Computed values

ZnBe2Se3 in Cc by G0W0 with the Wannier-Mott model (from r²SCAN) (remark: estimated for the indirect exciton, with the direct one at 4.30 eV, and with the binding by the Wannier-Mott model) => computed optical bandgap at the G0W0/BSE level 4.04 eV
TaS5 in Cmcm by r²SCAN+rVV10 => mass per unit volume 4.49 g/cm^3, energy above the convex hull of competing phases 153 meV/atom, E_coh 4.44 eV per atom, DOS(E_F) 0.25 per eV per atom
Lu2WO6 in P2/c by r2SCAN => bulk modulus B_0 180 GPa
SbSiTe3 in R-3 by G0W0 with spin-orbit coupling => computed band gap 0.79 eV; vs lab value: band gap = 0.6 eV (powder, optical absorption edge)
Cu15Mg8MnO32 in C2/m by r²SCAN+U => formation enthalpy -1.30 eV per atom
Zr3GeN in Cmcm by r2SCAN => elastic shear modulus 97 GPa, Young's modulus E 244 GPa
ordered Cd0.75Zn0.25Se in P-43m, neutral Cd vacancy defect (v_{Cd}), Cd-rich by r²SCAN+rVV10 => formation energy E_f 3.63 eV
chalcopyrite LiAlTe2, (110) surface plane by r2SCAN => γ_surf 0.39 J/m2
Ba3P6O6N8 in P-3, neutral Ba vacancy by r2SCAN => change in total supercell magnetisation on introducing a vacancy 0.00 μB
CdSeO3 in Pnma, (001) surface plane by r²SCAN+rVV10 => γ_surf 0.54 J/m2
PdGeSb in P21/c, (10-1) surface plane by RPBE => γ_surf 0.53 J/m2
NiAsO3 in P1, (-111) surface plane by r2SCAN (remark: may be polar) => γ_surf 0.76 J/m2